Calculations on tellurium-I (+0.5% uniaxial strain along [1-100]) with PBE+D3(BJ) yield a volume per atom of 32.2 Å³ per atom. When unstrained Te (P3221) is measured, the volume is 33.77 Å³/atom (diffraction).
Calculations on WAs2 [C2/m] with PET-OMat-S (machine-learned potential) yield a volume per atom of 17.4 Å³ per atom.
With DFT-LDA, we obtain for Cu2PI [#187] (at 6 GPa) a volume per atom of 19.2 Å³ per atom.
Calculations on sulfur [#154] with rev-vdW-DF2 yield a volume per atom of 23.4 Å³ per atom. In experiments on S (Fddd), the volume is 26.15 Å³/atom (293 K, diffraction).
Calculations on In2Te3 [Imm2] (+1% uniaxial strain along [001]) with DFT (PBE) yield a volume per atom of 38.5 Å³ per atom. Measurements on unstrained In2Te3 (F-43m) find a volume of 35.18 Å³/atom (diffraction).
With optB88-vdW, we obtain for HfSn3S8 [#65] (at 1.5 GPa) a volume per atom of 23.4 Å³ per atom.
With DFT (PBE), we obtain for zinc-blende gallium nitride [#216] a volume per atom of 11.8 Å³ per atom. Experiment gives GaN (P63mc) a volume of 11.52 Å³/atom (diffraction).
With DFT (PBEsol), we obtain for aluminum arsenide a volume per atom of 22.8 Å³ per atom. Experimentally, it has a volume of 22.67 Å³/atom (diffraction).
Calculations on w-BN [P63mc] with vdW-DF-C09 yield a volume per atom of 6.0 Å³ per atom. When BN (F-43m) is measured, the volume is 5.91 Å³/atom (diffraction).
Calculations on PbSrGe2O6 [P4/mmm] with SevenNet-0 (machine-learned potential) yield a volume per atom of 11.7 Å³ per atom.
Calculations on Li2TaPO6 [#146] with DFT (PBE) yield a volume per atom of 9.1 Å³ per atom.
With DFT (PBEsol), we obtain for ZnPtF6 [#148] a volume per atom of 12.3 Å³ per atom. When ZnPtF6 (R-3) is measured, the volume is 12.37 Å³/atom (diffraction).
With PET-OMat-S (machine-learned potential), we obtain for Fe3Pt2Ni3 [#47] a volume per atom of 12.5 Å³ per atom.
Calculations on SnCd3Zn2O6 [#156] with DFT (PBE) yield a volume per atom of 15.9 Å³ per atom.
Calculations on KScNb2O6 [#123] with r2SCAN meta-GGA yield a volume per atom of 12.6 Å³ per atom.
With PET-OMAD-S (machine-learned potential), we obtain for ZrNb2TaSi8 [#21] (+2.4% biaxial strain in the (001) plane) a volume per atom of 15.3 Å³ per atom.